DFT results

LDA predicts that Bh PtCo (P-6m2) has a N(E) within ~0.2 eV of E<sub>F</sub> of 1.023 states/eV per atom, an average v<sub>F</sub> of 3.639 10⁵ m/s, a spin polarisation of the electronic states near the Fermi level of -63.32 % and a largest local spin magnetic moment μ<sub>spin</sub> of 1.820 μ_B. As measured, PtCo (P4/mmm) has an ordered moment of 1.7 μB (for Co, on a powder).
PBE+U gives the magnesium indium chromium oxide Mg<sub>4</sub>InCrO<sub>7</sub> (P6<sub>3</sub>/mmc) a largest local spin magnetic moment μ<sub>spin</sub> of 3.010 μ_B.
vdW-DF-cx gives Sc2Bi2AsCl (P3m1) (remark: doubtful: it includes the strain energy of another functional's geometry) a heat of formation of -0.69 eV per atom.
MEAM (force field) predicts that Co2Pd (Immm) (+3% biaxial strain in the (001) plane, other dimensions held) has an elastic strain energy of 37.40 meV/atom and an average in-plane stress (σ<sub>xx</sub> + σ<sub>yy</sub>)/2 (tensile > 0) of 14.83 GPa.
PBEsol gives the niobium tungsten selenide NbWSe<sub>4</sub> (P-6m2) (keeping the NbWS<sub>4</sub> lattice) a calculated band-gap energy of 0.00 eV.
rigid-ion Morse (force field) gives rhombohedral Ti₂ZnMnO₆ (R3) (applied [1-100]–[11-20] shear of +0.75%) an elastic strain energy of 0.179 meV/atom and a τ of 0.709 GPa.
PBE gives a two-dimensional (2D) nanosheet of AlGe₂S₅Sb (in-plane strain: -1.6%, biaxial) a calculated min. direct gap of 0.945 eV.
r2SCAN+SOC gives WZ AlAs (keeping the GaAs lattice) a calculated min. direct gap of 2.181 eV. Measurements on unstrained AlAs (F-43m) find a smallest direct gap of 2.9 eV (300 K).
PBEsol+D3(BJ) gives In4TeSeS2 (P3m1) a heat of formation of -0.44 eV per atom.
PBE predicts that Sn2CTe6 (C222) (remark: doubtful: it includes the strain energy of another functional's geometry) has a heat of formation of 0.48 eV per atom.
SevenNet-l3i5 (machine-learned potential) gives the indium aluminum phosphide InAl<sub>2</sub>P<sub>3</sub> (P3m1) an atomic volume of 22.5 Å^3/atom.
r2SCAN predicts that AlIn (P4/mmm) has a wavenumber of the lowest-lying optical phonon at the Brillouin zone centre (negative if imaginary) of 97.34 1/cm.
PBEsol gives a freestanding sheet of Sb<sub>4</sub>S<sub>3</sub>SeTe<sub>2</sub> (+1.2% in-plane uniaxial strain perpendicular to the shortest lattice vector) (remark: doubtful) an ionization energy of 5.19 eV.
PBE predicts that the zinc cadmium oxide Zn<sub>2</sub>CdO<sub>3</sub> (Cmc2<sub>1</sub>) (ε<sub>biax</sub> = +3% in the (001) plane, all other strains zero) (remark: without LO-TO splitting) has a highest optical phonon frequency at Γ of 458 1/cm.
PBE predicts that TaGaP (P-62m) (+1.5% uniaxial strain along [0001]) has an atomic volume of 16.0 Å^3/atom.
PBEsol gives ordered Sc<sub>0.5</sub>In<sub>0.5</sub>N (C2/m) (remark: without LO-TO splitting) a highest optical phonon frequency at Γ of 593 1/cm.
PBEsol gives a sheet of Sb2SeTe2 (+1.5% biaxial strain in its plane) an average nearest-neighbor distance of 2.949 Å, a vertical height h between the lowest and highest atoms of 7.113 Å, a shortest Se–X distance (X in the first shell) of 2.816 Å and a longest Se–X distance (X = first-shell neighbor) of 2.816 Å.
PBEsol predicts that SnGeO4 (Cmmm) has a longest Sn–X distance (X = first-shell neighbor) of 2.076 Å.
PET-OMat-S (machine-learned potential) gives the zirconium molybdenum telluride ZrMo<sub>3</sub>Te<sub>8</sub> (Pm) (remark: doubtful: it includes the strain energy of another functional's geometry) a heat of formation of -0.33 eV per atom.
vdW-DF-cx predicts that w-BN ((11-20) biaxial strain, ε = -0.8%) has a directional harmonic mean hole mass ⟨1/m<sub>h</sub>*⟩⁻¹ of 0.694 m₀, an elastic strain energy of 2.523 meV/atom and an average in-plane stress (σ<sub>xx</sub> + σ<sub>yy</sub>)/2 (tensile > 0) of -8.592 GPa.
r2SCAN predicts that the hafnium chromium tantalum nitride HfCr<sub>2</sub>Ta<sub>3</sub>N<sub>6</sub> (Pmm2) (keeping the HfTi<sub>2</sub>Ta<sub>3</sub>N<sub>6</sub> lattice) has a magnetization M of 0.48 Bohr magnetons per atom.
mBJ gives Y2ScGaO6 (R3) a calculated band-gap energy of 5.74 eV.
PBEsol predicts that NaReO4 (I41/a) has an ε(0) of 7.7.
PBE+D3 predicts that Hg<sub>2</sub>PBr (R3m) (keeping the Hg<sub>2</sub>PI lattice) has a N(E) within ~0.2 eV of E<sub>F</sub> of 0.127 states/eV per atom.
PBE predicts that W<sub>2</sub>V<sub>2</sub>SSe<sub>7</sub> (P3m1) (keeping the Nb<sub>2</sub>W<sub>2</sub>SSe<sub>7</sub> lattice) has a magnetization M of 0.15 Bohr magnetons per atom.
PET-OMat-S (machine-learned potential) gives Fe3CoNi3 (Cm) an atomic volume of 11.2 Å^3/atom.
PBEsol predicts that a freestanding sheet of PtAsF (+3% in-plane uniaxial strain perpendicular to the shortest lattice vector, other dimensions fixed) has a wavenumber of the lowest-lying optical phonon at the Brillouin zone centre (negative if imaginary) of 173.0 1/cm.
MS2 predicts that half-Heusler SnCuMg has a calculated band-gap energy of 0.00 eV.
PBEsol predicts that the strontium calcium ruthenium oxide SrCaRu<sub>2</sub>O<sub>6</sub> (Imm2) has a N(E) within ~0.2 eV of E<sub>F</sub> of 0.558 states/eV per atom, a spin polarisation of the electronic states near the Fermi level of -18.52 % and a largest local spin magnetic moment μ<sub>spin</sub> of 1.218 μ_B.
PBE+D3(BJ) predicts that SnSSe (P-3m1) (remark: without LO-TO splitting) has a highest optical phonon frequency at Γ of 321 1/cm.
BLYP predicts that the scandium aluminum carbide ScAl<sub>3</sub>C<sub>3</sub> (P6<sub>3</sub>/mmc) has an atomic volume of 12.2 Å^3/atom. As measured, ScAl3C3 (P63/mmc) has a volume of 11.68 Å³/atom (diffraction).
HSE06@PBE predicts that wurtzite ZnS (P6<sub>3</sub>mc) ((0001) biaxial strain, ε = -1.6%) has a calculated min. direct gap of 3.474 eV. As measured, unstrained ZnS (2H, P63mc) has a band gap of 3.91 eV (2 K, gap at Gamma).